Calculations on Mg2BeZnS4 [R3m] with hybrid DFT (HSE06) yield a calculated E$_{gap}$ of 4.07 eV.

With PET-OMat-S (machine-learned potential), we obtain for Ni$_{2}$CuPb [I4/mmm, No. 139] a G$_{Hill}$ of 32.27 GPa, a polycrystalline Young's modulus (Hill) of 89.29 GPa, a second-order elastic constant C$_{11}$ of 165.1 GPa, a second-order elastic constant C$_{12}$ of 103.1 GPa, a second-order elastic constant C$_{13}$ of 116.2 GPa and a second-order elastic constant C$_{33}$ of 148.1 GPa.

Calculations on ZrSn$_{2}$S$_{3}$Se$_{3}$ [P3m1, No. 156] (uniaxial strain ε = -0.75% along [11$\bar{2}$0]) with rVV10 yield a softest optical mode frequency at q = 0 (negative if unstable) of 21.39 cm-1.

Calculations on LuBO$_{3}$ [Pmmn, No. 59] with HSE06+BSE (remark: doubtful) yield a binding energy E$_{b}$ of the lowest-energy direct exciton of 0.701 eV, an energy of the first bright exciton of 4.997 eV and a 589 nm refractive index with excitonic contributions included of 1.899.

With PET-MAD-S 1.6 (machine-learned potential), we obtain for ordered BeHgSe$_{1.5}$Te$_{0.5}$ [R3m, No. 160] a bulk modulus B of 52 GPa.

With r²SCAN+rVV10, we obtain for WP$_{2}$ [Immm, No. 71] a N(E) within ~0.2 eV of E$_{F}$ of 0.426 states/eV per atom.

Calculations on Pb$_{2}$SnSSe$_{2}$ [I4mm, No. 107] with DFT (PBEsol) yield a G$_{Hill}$ of 29.88 GPa, a polycrystalline Young's modulus (Hill) of 75.93 GPa, a second-order elastic constant C$_{11}$ of 93.87 GPa, a second-order elastic constant C$_{12}$ of 59.02 GPa, a second-order elastic constant C$_{13}$ of 12.34 GPa and a second-order elastic constant C$_{33}$ of 141.6 GPa.

With Stillinger-Weber (force field), we obtain for ordered Cd$_{0.4}$Hg$_{0.4}$Zn$_{0.2}$Se [Cm, No. 8] ((001) plane strained biaxially by -0.75%) an atomic volume of 26.6 Å^3/atom.

With DFT (r2SCAN), we obtain for Ca3Sn2GeTe6 [P1] (remark: doubtful) a hole eff. mass (directional harmonic avg.) of 0.127 m_e.

Calculations on NbMoN [P4/nmm] (-1% biaxial strain in the (001) plane) with DFT (LDA) yield an atomic volume of 12.0 Å^3/atom.

Calculations on NaRuF6 [No. 149] with SevenNet-0 (machine-learned potential) yield an atomic volume of 15.6 Å^3/atom.

Calculations on ordered Ga$_{0.25}$Al$_{0.75}$N [Amm2, No. 38] (uniaxial strain ε = +2% along [100]) with DD-RSH-CAM yield a calculated E$_{gap}$ of 5.22 eV. In the lab, Ga0.25Al0.75N (alloy, wurtzite, P63mc) shows a band gap of 5.25 eV (film, 300 K, deep-UV photoluminescence).

With DFT (r2SCAN), we obtain for SrTiN$_{2}$ [R$\bar{3}$m, No. 166] a ΔH$_{f}$ of -1.33 eV atom⁻¹.

With RPA@r²SCAN, we obtain for AsSeBr [P3m1, No. 156] (remark: doubtful: it includes the strain energy of another functional's geometry) a ΔH$_{f}$ of -0.31 eV atom⁻¹.

With optB88-vdW, we obtain for HfSeTe [P3m1, No. 156] (pressure: 3 GPa) (remark: without LO-TO splitting) a highest-frequency Γ mode without LO–TO splitting of 203 cm-1.

Calculations on RbSnInBr$_{4}$Cl$_{2}$ [C2, No. 5] ((001) plane strained biaxially by -1.6%) with DFT (PBEsol) yield a strain energy E$_{s}$ of 1.324 meV/atom and a mean in-plane stress σ$_{∥}$ (positive = tensile) of -0.358 GPa.